Calculated properties

According to DFT (LDA), Ni$_{3}$Fe (Fm$\bar{3}$m) has a total magnetic moment per atom of 1.09 μ_B/atom. Experiment gives Ni3Fe (Pm-3m) a saturation moment per atom of 1.183 μB (magnetic induction).

According to DFT (PBEsol), MgNd (P4/mmm) (+2% biaxial strain in the (001) plane) has a total magnetic moment per atom of 0.00 μ_B/atom.